Compound, Space group, Case, measured, Method, Calculated VBM–CBM gap [eV]
Al2GaN4Sc, Cm, "(010) slab, film 4.9 angstroms in thickness", -, GLLB-SC, 3.87
C3HfNb2Ta, R3m, -, -, PBE, 0.00
wurtzite GaP, P63mc, -, "GaP (P63mc): band gap 2.19 eV (nanostructure, film, 10 K, photoluminescence excitation)", GW (G0W0@PBEsol), 1.97
ordered Ge0.25Si0.75, C2/m, "(001) slab, hydrogen-terminated film, 6.7 Å thick", -, PBE, 1.66
SiTeZr, P4/nmm, -, -, r²SCAN+D3(BJ), 0.00
δ-GaSe, P63mc, "sheet, 3 layers", "GaSe (P63mc): band gap 3.5 eV (film, 1 layer, 77 K, scanning tunnelling spectroscopy)", HSE06@PBE, 1.96
BaSeS, Cc, "(010) surface, 7.2 Å film", -, HSE06@PBE, 2.05
AlGaO3, R-3, "(0001) slab, film 8.8 angstroms in thickness", "AlGaO3 (alloy, R-3c): band gap 6.45 eV (film, XPS energy-loss onset)", PBEsol, 3.70
GaSc3O6, R3, -, -, mBJ, 5.73
epsilon-MoO3, -, "nanosheet, 2 monolayers", "bulk MoO3 (α): band gap 3.0 eV (approximate, reported values vary from 2.7 to 3.2 eV)", LDA, 1.64
GaSc2N3, P-3m1, -, -, PBEsol, 0.73
Cd2STe2Zn, P3m1, -, -, PBEsol, 0.23
Al4Cu3, C2/m, "(100) slab, film 13.1 angstroms in thickness", -, PBE+D3, 0.00
face-centered cubic Pd, -, "(110) slab, film 9.8 angstroms in thickness", "bulk Pd (Fm-3m): band gap 0 eV (a metal, no gap)", PBE, 0.00
WMoSe2Te2, Pm, "sheet, 3 layers", -, LDA, 1.02
In2GaP2As, Imm2, "(010) surface, 8.3 Å film", -, HSE06+D3(BJ), 1.67